{"formula": "delafossite InCuO₂", "sg": "R3̄m, rhombohedral", "xc": "PET-OMat-S+D3(BJ) (machine-learned potential)", "lowest zone-center optical phonon frequency (negative if imaginary) [cm⁻¹]": 124.2}
{"formula": "ordered Hg₀.₅Zn₀.₅S₀.₇₅Se₀.₂₅", "sg": "P3m1, trigonal", "xc": "DFT-PBEsol", "remark": "without LO-TO splitting", "highest phonon wavenumber at q = 0 (without LO–TO splitting) [cm⁻¹]": 326}
{"formula": "PtRbCsCl₆", "sg": "F4̄3m, cubic", "case": "at 4 GPa", "xc": "HSE06@PBE", "calculated Eg^dir [eV]": 2.919}
{"formula": "Pt2Si", "sg": "P-62m", "case": "-3% uniaxial strain along [1-100]", "xc": "MACE-MPA-0 (machine-learned potential)", "volume [Å³ per atom]": 15, "expt.": "unstrained Pt2Si (I4/mmm): volume 15.49 Å³/atom (diffraction)"}
{"formula": "SnPbC₂", "sg": "P4̄m2, tetragonal", "xc": "PET-OMAD-S (machine-learned potential)", "incompressibility [GPa]": 113}
{"formula": "Ni₅Pt₃CoFe₃", "sg": "Pmm2, orthorhombic", "xc": "SevenNet-l3i5 (machine-learned potential)", "lowest zone-center optical phonon frequency (negative if imaginary) [cm⁻¹]": 54.45}
{"formula": "Sn₂CGe", "sg": "Pm, monoclinic", "xc": "rev-vdW-DF2", "volume [Å³ per atom]": 21}
{"formula": "ordered W₀.₅Mo₀.₅Si₂", "sg": "I4₁/amd, tetragonal", "xc": "MACE-MPA-0 (machine-learned potential)", "elastic stiffness constant C44 [GPa]": 169.4, "polycrystalline Poisson's ratio ν (Hill average)": 0.223, "speed of sound (longitudinal, polycrystalline) [km s⁻¹]": 8.118, "isotropic aggregate VS [km s⁻¹]": 4.846, "θD from the mean sound velocity [K]": 670.0}
{"formula": "Mg₂Ca₂OF₆", "sg": "Pmmn, orthorhombic", "xc": "PW91", "me* [mₑ]": 0.52}
{"formula": "ordered MoSe₀.₅Te₁.₅", "sg": "P3m1, trigonal", "case": "+1% uniaxial strain along [0001]", "xc": "rVV10", "average Poisson strain [%]": -0.085}
{"formula": "NbSSe", "case": "2D slab, +3% biaxial strain in its plane", "xc": "DFT-PBEsol", "average DOS within approximately ±0.2 eV of the Fermi level [states/eV per atom]": 0.966, "energy difference ΔE with respect to the unstrained lattice [meV atom⁻¹]": 22.64, "avg. in-plane σ2D (tension > 0) [N/m]": 3.672}
{"formula": "Ge₃As₄", "sg": "P4̄3m, cubic", "xc": "DFT (LDA)", "speed of sound (longitudinal, polycrystalline) [km s⁻¹]": 4.255, "isotropic aggregate VS [km s⁻¹]": 2.390, "θD from the mean sound velocity [K]": 278.5}
{"formula": "CdBa₂GeO₅", "sg": "Pmm2, orthorhombic", "case": "at 12 GPa", "xc": "revPBE", "calculated bandgap energy [eV]": 0.0}
{"formula": "Zr₂PbBaO₆", "sg": "Pmm2, orthorhombic", "case": "+3% biaxial strain in the (001) plane", "xc": "HSE06@PBE", "calculated bandgap energy [eV]": 4.5}
{"formula": "MoReO₆", "sg": "Cmmm, orthorhombic", "case": "+1.5% biaxial strain in the (100) plane", "xc": "DFT-PBE", "volume [Å³ per atom]": 15}
{"formula": "NbYO₄", "sg": "P4̄m2, tetragonal", "xc": "DFT-r2SCAN", "remark": "doubtful: it includes the strain energy of another functional's geometry", "ΔEf [eV per atom]": -3.3}
{"formula": "AlScYN₃", "sg": "P2₁, monoclinic", "xc": "DFT-PBE", "me* [mₑ]": 0.88}
{"formula": "CoMoSi", "sg": "F4̄3m, cubic", "xc": "optB88-vdW", "remark": "doubtful: the smearing may have much effect on the result", "net magnetic moment μ [μB per atom]": 0.0}
{"formula": "ordered WSe₁.₅Te₀.₅", "case": "2D slab, +0.8% biaxial strain in its plane", "xc": "DFT (LDA)", "me* [mₑ]": 0.30}
{"formula": "ordered Sc₀.₅In₀.₁₂₅Al₀.₂₅Ga₀.₁₂₅N", "sg": "P2/m, monoclinic", "case": "+2% uniaxial strain along [010], other dimensions held", "xc": "DFT-PBEsol", "hole effective mass (harmonic mean over directions) [mₑ]": 0.283, "energy difference ΔE with respect to the unstrained lattice [meV atom⁻¹]": 5.464, "applied uniaxial stress (σ > 0 for tension) [GPa]": 8.181}
{"formula": "Ta₂Nb₂AsBi₃", "sg": "C2, monoclinic", "xc": "DFT-PBE", "remark": "doubtful: it includes the strain energy of another functional's geometry", "ΔEf [eV per atom]": 0.3}
{"formula": "GaSb", "sg": "P4/mmm, tetragonal", "xc": "DFT-PBEsol", "lattice constant a [Å]": 3.225, "lattice constant c [Å]": 4.433, "density ρ [g/cm^3]": 6.896, "avg. NN distance rNN [Å]": 3.180, "shortest center-to-vertex distance in the Ga coordination polyhedron [Å]": 3.180, "longest Ga bond length in the first coordination shell [Å]": 3.225, "expt.": "GaSb (zincblende, F-43m): density 5610 kg/m³ (298 K)"}
{"formula": "FeSe", "sg": "Cmme, orthorhombic", "case": "at 1 GPa", "xc": "rev-vdW-DF2", "net magnetic moment μ [μB per atom]": 0.0}
{"formula": "MoTiIn₂O₆", "sg": "P4/mmm, tetragonal", "case": "on the lattice of Li2TiMoO6", "xc": "revPBE", "remark": "doubtful", "average DOS within approximately ±0.2 eV of the Fermi level [states/eV per atom]": 0.454}
{"formula": "Nb₂Hg", "sg": "P6₃/mmc, hexagonal", "case": "on the lattice of MgNb2", "xc": "DFT-PBEsol", "average DOS within approximately ±0.2 eV of the Fermi level [states/eV per atom]": 0.566}
{"formula": "Hg₃PSb", "sg": "Pmm2, orthorhombic", "xc": "PET-MAD-S 1.6 (machine-learned potential)", "lowest zone-center optical phonon frequency (negative if imaginary) [cm⁻¹]": -53.23}
{"formula": "SnNiLa₂O₆", "sg": "P2₁/c, monoclinic", "case": "+1% biaxial strain in the (001) plane", "xc": "MACE-MPA-0 (machine-learned potential)", "energy difference ΔE with respect to the unstrained lattice [meV atom⁻¹]": 1.693, "⟨σ∥⟩ (tension positive) [GPa]": 2.029}
{"formula": "NiCo₄Si₁₀", "sg": "C2/m, monoclinic", "case": "-1.6% uniaxial strain along [001]", "xc": "GFN1-xTB (tight binding)", "volume [Å³ per atom]": 14}
{"formula": "SnTaS₄", "case": "2D slab, +2.4% biaxial strain in its plane", "xc": "MACE-MPA-0 (machine-learned potential)", "energy difference ΔE with respect to the unstrained lattice [meV atom⁻¹]": 10.80, "avg. in-plane σ2D (tension > 0) [N/m]": 1.769}
{"formula": "MnO₂", "sg": "P4₂nm, tetragonal", "case": "+1% uniaxial strain along [110], other dimensions held", "xc": "DFT-r2SCAN", "hole effective mass (harmonic mean over directions) [mₑ]": 1.754, "largest local spin magnetic moment μ_spin [μB]": 2.397, "energy difference ΔE with respect to the unstrained lattice [meV atom⁻¹]": 1.478, "applied uniaxial stress (σ > 0 for tension) [GPa]": 5.100, "expt.": "unstrained MnO2 (P42/mnm): ordered moment 2.34 μB (for Mn)"}
{"formula": "SnHfSr₂O₆", "sg": "I4/m, tetragonal", "case": "+3% biaxial strain in the (001) plane", "xc": "DFT-PBEsol", "volume [Å³ per atom]": 14}
{"formula": "GaNiCuF₆", "sg": "P321, trigonal", "xc": "PBE+U", "volume [Å³ per atom]": 12}